Simulation summary

NiPd, film with its surfaces parallel to the (11-20) planes, about 8 Å thick | DFT-HSE06 | work function φ: 4.4 eV
Pt2FeW(110) slab [P4/mmm], 7.7 Å film | MS-PBEl | work function φ: 4.9 eV
AlAg2Y3(10-10) slab [P-3m1], 4.4 Å film | TM | work function φ: 3.1 eV
TaPd2Cu [I4/mmm], (100) surface, 5.8 Å film | rev-vdW-DF2 | work function φ: 4.9 eV
Ga2PdSc3, film with its surfaces parallel to the (101) planes, about 9 Å thick ({310} on the underlying cubic axes), with Pb for the outermost Ga | vdW-DF-cx | work function φ: 3.1 eV
Hf5TaFe4 [P4/mmm], (110) surface, 8.8 Å film | optB88-vdW | work function φ: 3.9 eV
Pd6MnMg(100) slab [I4mm], 3.9 Å film | AM05 | work function φ: 4.5 eV
RhCrTi2(110) slab [P4/mmm], 4.2 Å film | DFT-HSE06 | work function φ: 4.1 eV
BaIrGe [P4/nmm], (100) surface, 6.3 Å film | DFT-HSE06 | work function φ: 2.4 eV
PdIr4Sc5(110) slab [P4/mmm], 4.5 Å film | DFT-r2SCAN | work function φ: 3.8 eV
Pd3Se2(100) slab [Cmcm], 5.4 Å film | r²SCAN+SOC | work function φ: 4.9 eV
HfN [P63/mmc], (10-10) surface, 10.8 Å film | DFT-r2SCAN | work function φ: 3.9 eV; vs measured: HfN (Fm-3m): work function = 3.7 eV
ZrTiSi2 [Pmn21], (100) surface, 3.7 Å film | DFT-PBEsol | work function φ: 4.1 eV
Pd2AuBi4 [R-3m], (10-11) surface, 7.8 Å film | DFT-r2SCAN | work function φ: 4.2 eV
NiTi3S6(11-20) slab [R-3], 8.6 Å film | DFT-PBEsol | work function φ: 5.5 eV
ZrGe3, film with its surfaces parallel to the (001) planes, about 10 Å thick | DFT-HSE06 | work function φ: 4.2 eV
YbIr, (110) film, about 12 Å thick, with Ag for the outermost Ir | DFT-HSE06 | work function φ: 3.2 eV
Ga2Rh2Y(100) slab [P4/nmm], 4.2 Å film | BEEF-vdW | work function φ: 4.3 eV
Ga2ZnPd2Y(11-20) slab [P-3m1], 4.3 Å film | DFT-r2SCAN | work function φ: 4.4 eV
body-centered tetragonal tin(101) slab [I4/mmm], 10.3 Å film | DFT-PBEsol | work function φ: 4.2 eV; vs measured: Sn (I41/amd): work function = 4.42 eV
In5Ag, film with its surfaces parallel to the (010) planes, about 13 Å thick, with Pb for the outermost In | DFT-PBEsol | work function φ: 3.7 eV
PdMo2Hf3(010) slab [Cmmm], 20.6 Å film | r²SCAN+SOC | work function φ: 4.5 eV
Cu8Ir(110) slab [I4/mmm], 10.8 Å film | rMS-RPBEl | work function φ: 4.3 eV
VZr3S8 [R-3m], two-dimensional (2D) nanosheet, 2 layers | r²SCAN+rVV10 | work function φ: 6.3 eV